Simulation summary

Calculations on RhIn3 in Cmcm, orthorhombic with DFT (r2SCAN) yield a theoretical band gap Eg of 0.00 eV. With DFT (r2SCAN), we obtain for scheelite scandium vanadate ((001) biaxial strain, ε = -0.5%) a theoretical band gap Eg of 2.74 eV. Measurements on unstrained ScVO4 (I41/amd) find an optical gap of 3.49 eV (77 K, lowest band of the luminescence excitation spectrum).